| Crystal | Symmetry | System | Method | Remark | Result | lab value |
|---|---|---|---|---|---|---|
| UO | Fm-3m | - | HSE06 | - | net magnetization 1.07 μ_B/atom | - |
| D022 Ni3V | #139 | - | LAK | - | net magnetization 0.00 μ_B/atom | - |
| CdSb | Pbca | - | r²SCAN+D3 | - | high-frequency dielectric constant ε∞ 20.3 | - |
| α-Sm | #166 | - | vdW-DF2 | - | average volume per atom 35.8 Å³ per atom | volume 33.12 Å³/atom (diffraction) |
| Ba5Nb4O15 | P-3m1 | - | vdW-DF3-opt2 | - | average volume per atom 14.3 Å³ per atom | volume 14.28 Å³/atom (298 K, diffraction) |
| Ca10Ge16B6O51 | Pba2 | on the r2SCAN structure | G0W0@r²SCAN, plus r²SCAN's shift by spin-orbit coupling | - | calculated band gap Eg 6.13 eV | - |
| B1 CaTe | - | - | OFR2 | - | single-crystal elastic constant C33 96.1 GPa; single-crystal elastic constant C44 20.1 GPa; single-crystal elastic constant C66 20.1 GPa | - |
| vacancy-ordered double perovskite Br6Cs2Te | - | structure relaxed with r2SCAN+rVV10 | DD-r²SCANH with spin-orbit coupling | - | calculated band gap Eg 3.18 eV | optical gap 2.68 eV (powder, UV-visible absorption) |
| Mo2S3 | P21/m | - | LAK | - | lattice parameter a 6.217 Å; b lattice parameter 3.271 Å; c-axis length 8.909 Å; β 102.52 ° | - |
| ilmenite-type NiO3Ti | - | structure relaxed with r2SCAN+rVV10 | HSE06 | on the structure from r²SCAN+rVV10 | high-frequency dielectric constant ε∞ 5.19 | - |
| H2O7Ti3 | #12 | - | LAK | - | lattice parameter a 15.988 Å; b lattice parameter 3.740 Å; c-axis length 9.521 Å; β 98.31 ° | - |
| A15 Nb3Sn | - | - | HSE06 | - | ΔHf -0.28 eV atom⁻¹ | NbSn0.3333 (alloy, Pm-3n): formation enthalpy -21.59 kJ/mol, or -0.1678 eV/atom (298 K, Knudsen effusion mass spectrometry at high temperature) |
| KO10V4 | #63 | - | PBE | - | ΔHf -2.35 eV atom⁻¹ | - |
| CdP2Si chalcopyrite | - | - | HSEsol | - | Debye temperature θD 401 K | Debye temperature 282 K (chalcopyrite) |
| GeRu2V | #225 | - | PBE+D3 | in its own antiferromagnetic order | net magnetization 0.00 μ_B/atom | - |
| weissbergite (TlSbS2) | P-1 | on the r2SCAN+rVV10 structure | G0W0@r²SCAN, plus r²SCAN's shift by spin-orbit coupling | - | calculated band gap Eg 2.11 eV | band gap 1.42 eV (thermal gap, conductivity vs temperature) |
| C15 Cr2Nb | - | - | r²SCAN0 | - | ΔHf 0.77 eV atom⁻¹ | formation enthalpy -20.9 kJ/mol, or -0.0722 eV/atom (cubic, 298 K) |
| calcite-type CFeO3 | - | - | r²SCAN+D4, under hydrostatic pressure | - | bulk elastic modulus 123 GPa | bulk modulus 120 GPa (siderite, 298 K) |
| pyrite-type NiS2 | #205 | - | HSEsol | - | lattice parameter a 5.659 Å | a = 5.679 Å (vaesite, pyrite type) |
| kagome-staircase Ni3O8V2 | - | - | revPBE+D3 | D3 may have made this false | bulk elastic modulus 142 GPa | bulk modulus 139 GPa (kagome staircase, orthorhombic, 298 K, third-order Birch-Murnaghan fit, hydrostatic data up to 7.6 GPa, synchrotron powder XRD) |
| AlLiO6Si2 | #15 | - | BEEF-vdW | - | single-crystal elastic constant C33 255 GPa; single-crystal elastic constant C44 95.9 GPa; single-crystal elastic constant C66 60.9 GPa | - |
| half-Heusler ErPdSb | - | - | optB88-vdW | - | ΔHf -1.11 eV atom⁻¹ | - |
| Ce3Pd3Bi4 | I-43d | - | r2SCAN | - | Ce spin moment 0.91 Bohr magnetons | - |
| GaInO3 II | - | - | HSE06 | - | calculated band gap Eg 3.31 eV | GaInO3 (β-Ga2O3 type, C2/m): band gap 3.3 eV (approximate) |
| Ba2InTe5Y | #36 | - | rVV10 | - | lattice parameter a 4.597 Å; b lattice parameter 20.428 Å; c-axis length 14.324 Å | a = 4.514, b = 20.087, c = 14.093 Å (153 K, X-ray diffraction, on the paper's own axes) |
| B2CNi2Y | #139 | - | PBE+D3 | - | net magnetization 0.00 μ_B/atom | - |
| CaC2-type C2La | - | - | LDA | - | ΔHf -0.10 eV atom⁻¹ | formation enthalpy -17 kcal/mol (298 K) |
| marcasite-type OsP2 | - | geometry optimized with r2SCAN | QSGW with the vertex | - | calculated band gap Eg 1.30 eV | band gap 1.13 eV (powder, 298 K, diffuse reflectance) |
| ReCl3 | R-3m | - | r2SCAN | - | cohesive energy 3.68 eV atom⁻¹ | cohesive energy 3.65 eV per atom (heats of formation) |
| AgTe2Tl | #119 | - | optB86b-vdW | - | lattice parameter a 3.502 Å; c-axis length 18.972 Å | a = 3.92, c = 15.22 Å (298 K) |
| andradite garnet Ca3Fe2O12Si3 | - | - | optB86b-vdW | - | shear modulus (isotropic average) 79.9 GPa; Young's modulus (isotropic average) 203 GPa; isotropic transverse contraction ratio 0.268; single-crystal elastic constant C11 262 GPa; single-crystal elastic constant C12 87.4 GPa; single-crystal elastic constant C13 87.4 GPa | shear modulus 90 GPa (andradite garnet), C11 289 GPa (andradite, garnet, single crystal, 298 K, 96 mol% andradite), C12 92 GPa (andradite, garnet, single crystal, 298 K, 96 mol% andradite) |
| GaN | - | - | vdW-DF-cx | - | single-crystal elastic constant C33 373 GPa; single-crystal elastic constant C44 89.3 GPa; single-crystal elastic constant C66 106 GPa | C33 398 GPa (wurtzite), C44 105 GPa (single crystal, 300 K), C66 123 GPa (give or take 10) |